DFT results

## Gd2O3 (#206)
vdW-DF-cx results
V/N: 15.6 Å^3/atom
measured: volume 15.70 Å³/atom (diffraction)

## Cd4P2I3 (#61)
OFR2 results
E_f: -0.40 eV atom⁻¹

## CeB6 (#221)
revPBE+D3 results
compressional wave velocity v_p: 8.23 km/s
transverse sound velocity v_t: 4.97 km/s
Θ_D: 738 K
measured: Debye temperature 747 K

## chalcopyrite CdSnAs2
r²SCAN+D3 results
bulk modulus K: 58 GPa